First-principles data

Mn₃Pd₇ (C2/m) was studied in r2SCAN meta-GGA, where its largest atomic moment equals 4.19 μB, its magnetisation equals 0.00 T, its size of the spin polarisation at Fermi level equals 0.00 % and its lead of parallel spins over the best other order equals -46 meV per magnetic atom. HgS₃Zn₂ (Fdd2) was studied in r2SCAN+rVV10, where its bulk modulus equals 74 GPa. a delta-Al₃Pd₂(011̄1) slab (P3̄m1) was studied in r2SCAN+rVV10, where its surface energy equals 1.58 J/m2. Ca3Ga2Sn2 (Immm) was studied in r2SCAN meta-GGA, where its energy of formation equals -0.68 eV/atom. Ag2CdSiTe4 (I-42m) was studied in r2SCAN+rVV10, where its lattice thermal conductivity in its best direction at 300 K by the Boltzmann equation in r2SCAN equals 0.81 W/(m K). Sr7Bi3O2 (I4/mmm) was studied in r2SCAN+rVV10, where its density equals 5.94 g/cm³, its energy above competing phases equals 54 meV/atom, its cohesive energy equals 3.97 eV/atom and its states at Fermi level equals 0.32 per eV per atom. Within Boltzmann equation in r2SCAN+rVV10, MgZn2P2 (P-3m1) is found to have a share of the lattice thermal conductivity that is tunnelling between modes at 300 K by the Boltzmann equation in r2SCAN of 5.46 %, a ratio of the best direction's lattice thermal conductivity to the worst's at 300 K by the Boltzmann equation in r2SCAN of 1.41, a lattice thermal conductivity in its worst direction at 300 K by the Boltzmann equation in r2SCAN of 3.07 W/(m K), a mean width of the phonons, as a share of their frequency, at 300 K by the Boltzmann equation in r2SCAN of 4.15 % and a mean lattice thermal conductivity in r2SCAN with dispersion forces at 300 K of 3.92 W/(m K). Within r2SCAN meta-GGA, zircon O₄TbV (remark: 4f levels left out) is found to have a calculated least direct gap of 3.35 eV. Within HSE06 hybrid DFT, AlCuTe₂ (I4̄2d) is found to have a least vertical distance from the electrons' band to the next, near its edge, in HSE06, up to 5 eV of 0.00 eV. BaInO₆SbSr (F4̄3m) was studied in r2SCAN meta-GGA, where its net moment equals 0.00 μB/atom. pyrochlore Mn₂O₇Y₂ was studied in Boltzmann equation in r2SCAN, where its share of the lattice thermal conductivity that is tunnelling between modes at 300 K by the Boltzmann equation in r2SCAN equals 11.86 % and its mean width of the phonons, as a share of their frequency, at 300 K by the Boltzmann equation in r2SCAN equals 2.63 %. an Al₅Cu₅Sr₂(110) slab (Cmmm) was studied in r2SCAN meta-GGA, where its surface energy equals 1.06 J/m2. BeHg₂Te₃ (Cmc2₁) was studied in r2SCAN meta-GGA, where its lattice thermal conductivity along a at 300 K by the Boltzmann equation in r2SCAN equals 0.64 W/(m K), its lattice thermal conductivity along b at 300 K by the Boltzmann equation in r2SCAN equals 0.74 W/(m K), its lattice thermal conductivity along c at 300 K by the Boltzmann equation in r2SCAN equals 0.83 W/(m K), its free path beyond which half of the heat is carried at 300 K by the Boltzmann equation in r2SCAN equals 69.1 nm, its mean lattice thermal conductivity with one isotope of each element at 300 K by the Boltzmann equation in r2SCAN equals 0.74 W/(m K) and its share of the heat-carrying phonons' scattering that is by four-phonon collisions at 300 K by the Boltzmann equation in r2SCAN equals 25.9 %. Ca4InO5 (I4/m) was studied in r2SCAN+rVV10, where its least plasma energy over polarisations equals 0.63 eV, its ratio of the second-greatest to the greatest of the three principal plasma energies equals 0.17, its share of sunlight that a flat surface absorbs equals 74 %, its transmittance of daylight through a film 10 nm thick equals 96 %, its plasmonic quality −ε1/ε2 at 633 nm equals 0.00 and its reflectance at 633 nm equals 11 %. AgCa₃Sn₃ (Imm2) was studied in r2SCAN meta-GGA, where its phonon-limited resistivity at 300 K along the best direction in r2SCAN equals 49.73 μΩ cm, its ratio of the highest to the lowest resistivity by direction in r2SCAN equals 25.56, its phonon-limited resistivity at 77 K by Ziman's formula in r2SCAN equals 19.20 μΩ cm, its rise of the phonon-limited resistivity with temperature at 300 K equals 0.343 % per K, its Drude lifetime of the electrons at 300 K in r2SCAN equals 7.3 fs and its plasma energy in r2SCAN equals 2.74 eV. Within r2SCAN meta-GGA, RbPt2Se3 (R-3m) is found to have a net moment of 0.00 μB/atom. AsBCs₃P (Cc) was studied in r2SCAN meta-GGA, where its density equals 3.70 g/cm³, its energy above competing phases equals 0 meV/atom and its cohesive energy equals 2.97 eV/atom. CaHg₆La (P6̄m2) was studied in r2SCAN meta-GGA, where its energy of formation equals -0.46 eV/atom. Within time-dependent r2SCAN, RaSe₃V (Cmc2₁) is found to have a main peak of electron energy loss by TDDFT of 21.8 eV. AgMg₈ (I4/mmm) was studied in HSE06, intrinsic part, bands filled at 300 K, where its spin Hall conductivity in HSE06 equals 127 ħ/e S/cm. Within r2SCAN, with independent particles, beta-Co is found to have a film's extinction coefficient k at 365 nm of 3.49 and a film's refractive index n at 365 nm of 2.34. Within Boltzmann equation in r2SCAN+U, NiTaO3 (P-1) (remark: without scattering by spins) is found to have a ratio of the best direction's lattice thermal conductivity to the worst's at 300 K by the Boltzmann equation in r2SCAN+U of 1.42, a lattice thermal conductivity in its worst direction at 300 K by the Boltzmann equation in r2SCAN+U of 2.77 W/(m K) and a mean lattice thermal conductivity at 300 K by the Boltzmann equation in r2SCAN+U of 3.40 W/(m K). Within time-dependent r2SCAN, B₃FeRh₆ (Cm) is found to have a main peak of electron energy loss by TDDFT of 29.6 eV. CdI2-type GeI₂ was studied in HSE06+D3, where its calculated least direct gap equals 2.49 eV, its calculated band gap with spin-orbit coupling equals 2.32 eV, its density equals 5.35 g/cm³ and its energy above competing phases equals -66 meV/atom. In the lab, it shows a band gap of 2.59 eV (optical measurement).